Relaxed structures from a DFT study of 2H-WS2 (P63/mmc) with I on 6.25% of the S sites (2.3×10²¹ cm⁻³); bulk layered crystal, periodic array of neutral dopants, at the undoped r2SCAN+rVV10 lattice

They can include metastable forms, forms that only their symmetry keeps from distorting, and reference structures, such as a clean host or a free molecule. Many lattices were held, and may come from another functional.

A doped cell (W8S15I), relaxed in r2SCAN+rVV10 on the undoped crystal's lattice:
{"group": "P3m1", "cell": {"a": 6.341, "c": 12.494}, "sites": [["I", "1a", 0, 0, 0.4073], ["S", "1a", 0, 0, 0.1214], ["S", "1b", "1/3", "2/3", 0.6288], ["S", "1b", "1/3", "2/3", 0.8802], ["S", "3d", 0.3327, 0.1664, 0.88], ["S", "3d", 0.3354, 0.1677, 0.6298], ["S", "3d", 0.5001, 0.0001, 0.368], ["S", "3d", 0.5003, 0.0006, 0.1162], ["W", "1a", 0, 0, 0.7543], ["W", "1b", "1/3", "2/3", 0.2429], ["W", "3d", 0.0007, 0.5003, 0.755], ["W", "3d", 0.3406, 0.1703, 0.2418]]}
